tetragonal Y2ZrAs3 (space group I4/mmm) was studied in PET-OMAD-S (machine-learned potential), where its V/N equals 22 Å³ per atom. Within DFT-PBEsol, tetragonal TiS (space group I4_1md) is found to have a V/N of 14 Å³ per atom. In the lab, TiS (R-3m) shows a volume of 14.86 Å³/atom (diffraction). rhombohedral CsVCl6 (space group R-3) was studied in DFT-PBEsol, where its lowest Γ-point phonon frequency excluding acoustic modes (imaginary reported as negative) equals 44.82 cm⁻¹. CsK3Cl4 (space group Cmmm) (+3% biaxial strain in the (010) plane) was studied in DFT-HSE06, where its V/N equals 37 Å³ per atom. tetragonal LiCd2GaS4 (space group I-42m) was studied in DFT-PBEsol, where its static relative permittivity equals 9. orthorhombic Hf2SiGeO8 (space group C222) was studied in RS-DDH, where its calculated Eg (direct) equals 6.172 eV. hexagonal RbY2InS4 (space group P-6m2) (biaxially strained by +2% in the (11-20) plane, cell otherwise fixed) was studied in DFT-r2SCAN (remark: without LO-TO splitting), where its highest optical phonon frequency at Γ equals 303 cm⁻¹. SrBi2HfO6 (space group R3) (at 4 GPa) was studied in mBEEF, where its V/N equals 15 Å³ per atom. orthorhombic Rb3InP2 (space group Ibam) was studied in sX-LDA, where its calculated Eg (direct) equals 0.713 eV. tetragonal Ba2ZrSnO6 (space group I4/m) was studied in DFT-PBEsol, where its calculated band-gap energy equals 4.2 eV. In experiments on BaZr0.5Sn0.5O3 (alloy, Pm-3m), the band gap is 4.2 eV (UV-vis diffuse reflectance at room temperature). hexagonal ScPt2Zn3 (space group P6/mmm) was studied in HSEsol, where its lowest Γ-point phonon frequency excluding acoustic modes (imaginary reported as negative) equals 46.01 cm⁻¹. rhombohedral LiAgNb2O6 (space group R3) was studied in DFT-HSE06, where its volumetric mass density equals 5.643 g/cm^3, its average nearest-neighbour interatomic distance equals 1.944 Å, its cell parameter a equals 5.384 Å, its lattice parameter c equals 13.95 Å and its average nearest-neighbor distance around Nb (CN = 6) equals 2.007 Å. Within DFT-PBEsol, Na4Br2IClF4 (space group Amm2) is found to have a compression modulus of 20 GPa. rhombohedral Cs2Rb2BeAsP (space group R3m) (under biaxial strain of +2.25% in the (0001) plane) was studied in PET-OMat-S (machine-learned potential), where its V/N equals 42 Å³ per atom. Within DFT-r2SCAN, β-TeO3 (+3% strain along [0001], no Poisson relaxation) is found to have a strain energy Es of 8.958 meV per atom and an axial stress under uniaxial loading (tensile positive) of 8.756 GPa. Within DFT-r2SCAN, monoclinic Ca6S5Se (space group C2/m) (-1% [100] uniaxial strain) is found to have a strain energy Es of 0.696 meV per atom and an axial stress under uniaxial loading (tensile positive) of -0.949 GPa. hexagonal RbIn2TlSe4 (space group P-6m2) (under biaxial strain of +2% in the (10-10) plane) was studied in DSH+SOC, where its calculated band-gap energy equals 1.4 eV. Within WC, tetragonal SiSe2 (space group I-42d) (biaxially strained by +3.6% in the (001) plane, cell otherwise fixed) is found to have a calculated band-gap energy of 2.4 eV. Experimentally, unstrained SiSe2 (phase not stated) has a band gap of 2.4 eV. trigonal CsNaCrCl6 (space group P312) was studied in DFT-PBEsol, where its magnetic moment equals 0.2 Bohr magnetons per atom. Within mBJ, SnSi9 (space group R3m) is found to have a calculated Eg (direct) of 0.899 eV. Within HISS, tetragonal MgCdSe2 (space group P-4m2) (under biaxial strain of -1.5% in the (100) plane) is found to have a calculated Eg (direct) of 2.720 eV. Within DFT-HSE06, ZrNi2Si2 (space group I4/mmm) (+1.2% biaxial strain in the (001) plane) is found to have a V/N of 14 Å³ per atom. Measurements on unstrained ZrNi2Si2 (I4/mmm) find a volume of 13.61 Å³/atom (diffraction). rhombohedral Cd2Mg4S5Se (space group R3m) was studied in DFT-HSE06, where its lowest Γ-point phonon frequency excluding acoustic modes (imaginary reported as negative) equals 30.50 cm⁻¹. Within DFT-r2SCAN, trigonal Pb3Zn3SeTe5 (space group P3m1) (at a pressure of 1.5 GPa) (remark: without LO-TO splitting) is found to have a highest optical phonon frequency at Γ of 200 cm⁻¹.